Experimentally, GeTe (amorphous) has an optical gap of 0.7 eV (298 K, Tauc extrapolation, optical absorption). At the rSCAN level, γ-germanium monotelluride (space group Pnma) shows a calculated electronic band gap of 0.29 eV.

According to GLLB-SC, ZnHg2CdS4 (space group Cm) (applied [010]–[100] shear of +4.5%) has a calculated electronic band gap of 1.04 eV.

At the revPBE level, Cu3In3Sb2 (space group Pmm2) shows a calculated electronic band gap of 0.00 eV.

According to HSE06, bromide of Millon's base (space group R3m) (8 GPa) has a calculated electronic band gap of 0.00 eV.

Experiment gives Ga2AlN3 (alloy, P63mc) a band gap of 4.09 eV (film, photoluminescence peak). At the PBEsol level, Ga2AlN3 (space group P63mc) (+1.12% shear strain between [0001] and [11-20]) shows a calculated electronic band gap of 2.47 eV.

At the HSE06@PBE level, AlBN2 (space group P-4m2) ((001) biaxial strain, ε = -3.6%) shows a calculated electronic band gap of 4.40 eV.

As measured, WCu2O4 (P1) has a band gap of 1.97 eV (powder, diffuse reflectance). According to PBEsol, WCu2O4 (space group Fd-3m) has a calculated electronic band gap of 0.74 eV.

According to r2SCAN, disilicon hexabromide (space group C2/m) has a calculated electronic band gap of 4.52 eV.

When unstrained Cu2O (cuprite, Pn-3m) is measured, the band gap is 2.0 eV. At the WC level, Cu2O (space group Pn-3m) (+1.2% biaxial strain in the (001) plane) shows a calculated electronic band gap of 0.46 eV.

At the PBE level, a freestanding sheet of Sb2SeTe2 shows a calculated electronic band gap of 0.63 eV.

Experimentally, MgZnO2 (alloy, P63mc) has a band gap of 4.5 eV (film). At the r2SCAN level, MgZnO2 (space group Cmmm) shows a calculated electronic band gap of 2.58 eV.

At the r2SCAN level, MoWO6 (space group Fm-3m) ((001) biaxial strain, ε = +2.4%) shows a calculated electronic band gap of 0.37 eV.